DFT results

At the DFT-r2SCAN level, a 2D sheet of NbW₃S₄Se₄ shows a formation energy per atom of -0.82 eV per atom.
At the PBE+D3(BJ) level, a 2D sheet of In₃GaSe₄ (space group #11) (layer count 1) shows a formation energy per atom of -0.42 eV per atom.
According to DFT (LDA), Ag₄SeTe (space group #7) (remark: doubtful: it includes the strain energy of another functional's geometry) has a formation energy per atom of 0.04 eV per atom.
At the LAK level, NaAgAu₂F₈ (space group #97) (remark: doubtful: it includes the strain energy of another functional's geometry) shows a formation energy per atom of -1.75 eV per atom.
At the optB88-vdW level, Sc₃In₂GaN₆ (space group #12) (remark: doubtful: it includes the strain energy of another functional's geometry) shows a formation energy per atom of -1.18 eV per atom.
In the lab, Si3N4 (P63/m) shows a formation enthalpy of -828 kJ/mol (powder, 298.15 K, fluorine combustion calorimetry). At the DFT-PBEsol level, beta-silicon nitride (remark: doubtful: it includes the strain energy of another functional's geometry) shows a formation energy per atom of -1.17 eV per atom.
In the lab, ZnSiAs2 (I-42d) shows a formation enthalpy of -92.9 kJ/mol, or -0.241 eV/atom. According to DFT-PBEsol, chalcopyrite zinc silicon arsenide (space group #122) has a formation energy per atom of -0.17 eV per atom.
According to DFT-PBEsol, Nb₄C₄N (space group #8) has a formation energy per atom of -0.32 eV per atom.
According to DFT (LDA), Mo2CSi (space group Pmn21) (remark: doubtful: it includes the strain energy of another functional's geometry) has a formation energy per atom of -0.10 eV per atom.
According to DFT (LDA), InB₂N₃ (space group #167) (remark: doubtful: it includes the strain energy of another functional's geometry) has a formation energy per atom of -0.94 eV per atom.
At the DFT (LDA) level, Zr₆CoAlSb (space group #189) (remark: doubtful: it includes the strain energy of another functional's geometry) shows a formation energy per atom of -0.49 eV per atom.
According to PET-MAD-S 1.6 (machine-learned potential), Ga₄AlAs₅ (space group #44) has a formation energy per atom of -0.48 eV per atom.
At the PET-OMat-S (machine-learned potential) level, Pd₂InSb (space group #31) shows a formation energy per atom of -0.46 eV per atom.
At the RPBE level, InGaO₃ (space group #161) (remark: doubtful: it includes the strain energy of another functional's geometry) shows a formation energy per atom of -1.45 eV per atom.
According to DFT-r2SCAN, Ba₂SiGeO₆ (space group #4) (remark: doubtful: it includes the strain energy of another functional's geometry) has a formation energy per atom of -2.89 eV per atom.
When SrH2 (Pnma) is measured, the formation enthalpy is -176 kJ/mol (298 K, calorimetry). At the RPBE level, orthorhombic strontium hydride (remark: doubtful: it includes the strain energy of another functional's geometry) shows a formation energy per atom of -0.46 eV per atom.
At the PET-MAD-S 1.6 (machine-learned potential) level, Na₃LiGa₄S₈ (space group #81) shows a formation energy per atom of -1.16 eV per atom.
According to r²SCAN+rVV10, 1T-SnSSe (remark: doubtful: it includes the strain energy of another functional's geometry) has a formation energy per atom of -0.51 eV per atom.
At the PET-MAD-S 1.6 (machine-learned potential) level, Pd₄SiGe₃ (space group #6) shows a formation energy per atom of -0.43 eV per atom.
According to DFT-r2SCAN, Ta₃WO₈ (space group #12) has a formation energy per atom of -2.59 eV per atom.
According to DFT-PBEsol, a 2D sheet of Hf₂Zr₂S₄TeSe₃ (remark: doubtful: it includes the strain energy of another functional's geometry) has a formation energy per atom of -1.37 eV per atom.
At the MACE-MPA-0 (machine-learned potential) level, LiAgBiNbO6 (space group R3) shows a formation energy per atom of -1.63 eV per atom.
According to DFT-PBEsol, InAlS₃ (space group #9) has a formation energy per atom of -0.80 eV per atom.
At the PET-OMAD-S+D3(BJ) (machine-learned potential) level, a 2D sheet of Sn₃SSe₅ (space group #8) (layer count 1) shows a formation energy per atom of -0.26 eV per atom.